DFT results

HfTi$_3$V$_8$N$_4$ (I4mm, no. 107) | PET-OMat-S (machine-learned potential) | volume per atom: 12.1 Å^3/atom
ZnIn2Se4 (P-42m) | DFT-r2SCAN | volume per atom: 27.3 Å^3/atom [measured: ZnIn2Se4 (I-4): volume 26.60 Å³/atom (diffraction)]